According to BEEF-vdW, Al₃GaP₃As [Amm2] has a volume of 21.6 Å³ per atom.
According to HSE06 hybrid DFT, CdAg₂SiSe₂Te₂ [Fmm2] has a theoretical smallest direct gap of 1.027 eV.
According to r2SCAN+rVV10, Zn₄HfZr [F-43m] has a density of states within about 0.2 eV of the Fermi level of 1.149 states/eV per atom.
At the N12 level, Ge₃Si₃C₂ [Pmm2] (pressure: 4.5 GPa) shows a volume of 14.9 Å³ per atom.
According to PET-OMat-S (machine-learned potential), Mg3ZrCu4 [Im-3m] has an energy of formation of -0.03 eV per atom.
In experiments on CuPd (Pm-3m), the formation enthalpy is -25.3 kJ/mol. At the HSE06 hybrid DFT level, B2 CuPd [Pm-3m] (remark: doubtful: it includes the strain energy of another functional's geometry) shows an energy of formation of -0.22 eV per atom.
According to DFT (PBEsol), stannite-type CdCu₂GeTe₄ (uniaxial strain ∥ [001]: +1.6%) has an energy relative to the unstrained cell of 0.823 meV/atom and a uniaxial stress, positive in tension of 0.584 GPa.
At the PET-OMAD-S (machine-learned potential) level, Pt₂LaSrP₂ [P-3m1] shows a bulk modulus of 97 GPa.
Measurements on GeS2 (I-42d) find a volume of 22.88 Å³/atom (diffraction). According to r2SCAN meta-GGA, germanium disulphide [Pna2₁] has a volume of 24.0 Å³ per atom.
According to r2SCAN meta-GGA, chalcopyrite silver indium ditelluride (-1.6% (100) biaxial strain) has an energy relative to the unstrained cell of 2.275 meV/atom and a mean in-plane stress, positive in tension of -0.676 GPa.
At the SevenNet-l3i5 (machine-learned potential) level, SnGe₄SSe₄ [R3m] (uniaxial strain ∥ [0001]: -2%) shows a volume of 24.3 Å³ per atom.
At the DFT (PBEsol) level, SnSi5C6 [P3m1] shows a mean electron mass of 0.44 electron masses.
At the GFN1-xTB (tight binding) level, TiSi₅C₆ [P3m1] (remark: without LO-TO splitting) shows a top optical phonon of 793 cm⁻¹.
According to mBJ, KNaTa2O6 [Fm-3m] (remark: doubtful) has a mean electron mass of 0.52 electron masses.
At the DFT (PBEsol) level, TcCsF₆ [Fm-3m] shows a density of states within about 0.2 eV of the Fermi level of 2.083 states/eV per atom, a shear modulus (Hill average) of 3.50 GPa, a Young's modulus (Hill average) of 9.46 GPa, an elastic constant C11 of 27.13 GPa, an elastic constant C12 of 2.57 GPa and an elastic constant C44 of 0.95 GPa.
According to rVV10, PbAt2 [P63mc] (+2.4% uniaxial strain along [11-20]) (remark: without LO-TO splitting) has a top optical phonon of 104 cm⁻¹.